{"formula": "ordered In₀.₂₅Ga₀.₂₅Al₀.₅Sb", "sg": "R3m", "xc": "PBEsol", "elastic constant C44 [GPa]": 23.61, "Poisson's ratio (Hill average)": 0.277, "Vickers hardness (empirical estimate) [GPa]": 3.945, "longitudinal speed of sound in a polycrystal [km/s]": 4.136, "transverse speed of sound in a polycrystal [km/s]": 2.298, "elastic Debye temperature [K]": 244.0}
{"formula": "chalcopyrite AgInS2", "sg": "I-42d", "xc": "r2SCAN", "volume [Å³ per atom]": 24.6, "experiment": "volume 24.16 Å³/atom (diffraction)"}
{"formula": "Hg₂Mg₅S₄Se₃", "sg": "R3m", "xc": "PET-OMAD-S (machine-learned potential)", "elastic constant C44 [GPa]": 12.30, "Poisson's ratio (Hill average)": 0.376, "longitudinal speed of sound in a polycrystal [km/s]": 4.059, "transverse speed of sound in a polycrystal [km/s]": 1.812, "elastic Debye temperature [K]": 208.7}
{"formula": "cubic antiperovskite Ba₃SnO", "case": "[001] axis strained uniaxially by +1.5%", "xc": "PBEsol", "lowest optical phonon at the zone centre (negative if imaginary) [cm⁻¹]": 39.29}